Calculated properties

Calculations on Ba$_{3}$MnTa$_{2}$O$_{9}$ (barium manganese tantalum oxide) (space group P-3m1) with r2SCAN+U yield a volume of 14.1 Å³/atom.
Calculations on HfSe$_{5}$ (hafnium selenide) (space group Cmcm) with r²SCAN yield a volume of 27.3 Å³/atom.
Calculations on CaCu2V2O8 (space group P21/c) with r2SCAN+U yield a volume of 13.0 Å³/atom.
Calculations on TiVC (titanium vanadium carbide) (space group I-42d) with r²SCAN yield a volume of 12.0 Å³/atom.
With r²SCAN, we obtain for Sc$_{3}$OsC$_{4}$ (scandium osmium carbide) (space group Immm) a volume of 11.5 Å³/atom. In the lab, it shows a volume of 11.51 Å³/atom (293 K, diffraction).
Calculations on zinc-blende MgS with r2SCAN+rVV10 yield a volume of 22.5 Å³/atom. Experiment gives MgS (Fm-3m) a volume of 17.61 Å³/atom (diffraction).
Calculations on K$_{2}$ZnS$_{2}$ (potassium zinc sulfide) (space group Ibam) with HSE06 yield a volume of 26.6 Å³/atom.
Calculations on the Ba-Sn-Bi compound Ba$_{4}$Sn$_{2}$Bi$_{5}$ (space group P2/m) with r²SCAN yield a volume of 38.3 Å³/atom.
Calculations on the Li-Sr-Bi compound LiSrBi (space group Pnma) with r²SCAN yield a volume of 29.0 Å³/atom.
With r²SCAN, we obtain for Rb2PdP2 (space group Cmcm) a volume of 28.9 Å³/atom.
Calculations on KSbO3 (space group R-3) with optB86b-vdW yield a volume of 15.6 Å³/atom. Experiment gives it a volume of 15.11 Å³/atom (diffraction).
Calculations on Sc$_{4}$AsTe$_{3}$ (space group Pm-3m) with r²SCAN yield a volume of 24.2 Å³/atom.
With r²SCAN, we obtain for ZrAl$_{2}$Si (zirconium aluminum silicide) (space group I-4m2) a volume of 16.4 Å³/atom.
Calculations on Cu2FeSnS4 (space group I-42m) with r²SCAN yield a volume of 19.7 Å³/atom. As measured, it has a volume of 19.91 Å³/atom (diffraction).
Calculations on Yb2(CN2)3 (space group R-3c) with r²SCAN yield a volume of 15.4 Å³/atom.
Calculations on YMn4In4Al4 (space group #139) with r²SCAN yield a volume of 18.3 Å³/atom.